First-principles data

- PbS, 2D sheet: PBE calculated minimum vertical band gap 1.655 eV
- Hf2SnSiO8 (I-4m2), +2% biaxial strain in the (001) plane, other dimensions held: PBE0@PBE calculated minimum vertical band gap 5.906 eV
- CuBiS2 (I-42d): r2SCAN calculated minimum vertical band gap 0.563 eV [measured: CuBiS2 (Pnma): band gap = 1.65 eV (approximate value)]
- ScLuS<sub>3</sub> (R-3c, no. 167): PBEsol calculated minimum vertical band gap 1.577 eV
- rock salt YN: GW (G0W0@PBE) calculated minimum vertical band gap 1.093 eV [measured: smallest direct gap = 1.45 eV (powder, optical absorption edge)]
- KLiO<sub>8</sub>I<sub>2</sub> (R-3m, no. 166), at 7.5 GPa: HSE06@PBE calculated minimum vertical band gap 3.827 eV
- InAl<sub>2</sub>As<sub>2</sub>Sb (Imm2, no. 44), -3% uniaxial strain along [001], other dimensions held: r2SCAN calculated minimum vertical band gap 1.020 eV
- CsKF<sub>2</sub> (R-3m, no. 166), at 2 GPa: LDA calculated minimum vertical band gap 5.959 eV